First-principles data

MACE-MPA-0 (machine-learned potential) predicts that tetragonal BaPbHfZrO₆ (I4̄) has a lowest zone-center optical phonon frequency (negative if imaginary) of -62.71 cm⁻¹.

PBEsol gives MgZn4S5 (R3m) (-3% biaxial strain in the (0001) plane) a volume of 19.1 Å3/atom.

PBE gives orthorhombic AuCuSn₈ (C222) (+1% biaxial strain in the (001) plane) an a-axis length of 6.713 Å, a length of lattice vector b of 11.82 Å, a lattice parameter c of 6.479 Å, a calculated density of 7.817 g/cm3, a ⟨dNN⟩ of 2.829 Å and a shortest Au–neighbor distance in the first coordination shell of 2.911 Å.

PBE gives a sheet of TaWTe4 (+1.5% biaxial strain in its plane) a DOS near EF (about ±0.2 eV) of 0.652 states/eV per atom, a strain energy of 3.607 meV/atom and a mean in-plane 2D stress (positive = tensile) of 1.142 N/m.

PBE+D3(BJ) gives trigonal TaWSSe₃ (P3m1) (+2.25% biaxial strain in the (0001) plane, other dimensions held) a DOS near EF (about ±0.2 eV) of 0.434 states/eV per atom, a strain energy of 13.70 meV/atom and a mean in-plane stress σ∥ (positive = tensile) of 4.920 GPa.

PBEsol predicts that orthorhombic TiV₂NbO₈ (Pmmm) (at 5 GPa) has a volume of 10.2 Å3/atom.

CHGNet 0.3.0 (machine-learned potential) predicts that cubic strontium difluoride has a volume of 16.8 Å3/atom. In experiments on it, the volume is 15.54 Å³/atom (diffraction).

r2SCAN predicts that luzonite-type Ga₀.₇₅Al₀.₂₅As (at 6 GPa) (remark: without LO-TO splitting) has a highest-frequency Γ mode without LO–TO splitting of 394 cm⁻¹.

LDA predicts that trigonal Mg₆S₃SeTe₂ (P3m1) has a directionally averaged hole effective mass (harmonic mean) of 0.458 m_0.

LDA predicts that rhombohedral gallium monophosphide (R3̄m) (at 12 GPa) has an average electron effective mass of 0.26 m_0. As measured, GaP (F-43m) has an electron mass of 0.25 m_e (n-type, cyclotron mass, B along [100], pulsed-field cyclotron resonance).

SevenNet-0 (machine-learned potential) gives tetragonal KLaCd₂O₄ (P4/mmm) a G_VRH of 26.97 GPa, a Young's modulus (Voigt–Reuss–Hill average) of 68.63 GPa, an elastic stiffness coefficient c11 of 149.1 GPa, an elastic stiffness coefficient c12 of 88.09 GPa, an elastic stiffness coefficient c13 of 2.91 GPa and an elastic stiffness coefficient c33 of 57.50 GPa.

PBEsol gives tetragonal TiCoGa₅ (P4/mmm) (at 6 GPa) a DOS near EF (about ±0.2 eV) of 0.396 states/eV per atom.

PET-OMat-S (machine-learned potential) gives monoclinic Pb₇S₅Te₂ (C2/m) (remark: without LO-TO splitting) a highest-frequency Γ mode without LO–TO splitting of 204 cm⁻¹.

PBEsol predicts that orthorhombic CrTaS₄ (Cmmm) (-0.75% uniaxial strain along [010]) has a DOS near EF (about ±0.2 eV) of 0.417 states/eV per atom, a degree of spin polarisation around EF of 36.52 %, a maximum spin magnetic moment on a single atom of 2.384 μB, a strain energy of 0.682 meV/atom and a uniaxial stress σ (positive in tension) of -1.466 GPa.

PET-OMat-S (machine-learned potential) gives hcp Fe (P63/mmc) an elastic stiffness coefficient c44 of 107.8 GPa.

r2SCAN predicts that tetragonal ruthenium oxide (P4₂/mnm) (+1.2% biaxial strain in the (001) plane) has an a-axis length of 4.536 Å, a lattice parameter c of 3.086 Å, a calculated density of 6.960 g/cm3, a ⟨dNN⟩ of 1.951 Å, a shortest O–neighbor distance in the first coordination shell of 1.951 Å and a longest O bond length in the first coordination shell of 1.990 Å. As measured, unstrained RuO2 (tetragonal, P42/mnm) has a = 4.51, c = 3.11 Å and a density of 6970 kg/m³ (298 K).